Computed values

formula & symmetry & system & measured & method & volume [Å³ per atom] \\
\hline
stannic oxide (SnO$_2$) & No. 5 & -2% biaxial strain in the (001) plane & unstrained SnO2 (P42/mnm): volume = 11.91 Å³/atom (diffraction) & PET-OMAD-S (machine-learned potential) & 26.1 \\
Hf$_4$Nb$_2$CN$_5$ & No. 164 & - & - & PW91 & 11.6 \\
HZO (HfZrO$_4$) & No. 115 & - & - & MACE-MPA-0 (machine-learned potential) & 11.5 \\
Ga2NP & R3m & - & - & GGA-PBE & 16.1 \\
In$_5$AlN$_6$ & No. 157 & - & - & PET-OMAD-S (machine-learned potential) & 14.5 \\
half-Heusler HfPdSn & - & - & volume = 20.83 Å³/atom (diffraction) & revPBE & 21.9 \\
SnSi$_5$C$_3$Ge$_3$ & No. 156 & -1% uniaxial strain along [0001] & - & GGA-PBE & 16.6 \\
AgGeN & No. 186 & - & - & GGA-PBE & 14.6 \\
NbMo$_2$ & No. 164 & - & - & GGA-PBEsol & 16.0 \\
W3Mo2Si10 & C2/m & +2% uniaxial strain along [010] & - & SevenNet-0 (machine-learned potential) & 13.8 \\
Ga$_2$AlNAs$_2$ & No. 44 & - & - & PW91 & 18.7 \\
Hf$_2$TiP$_2$O & No. 139 & - & - & SevenNet-0 (machine-learned potential) & 16.0 \\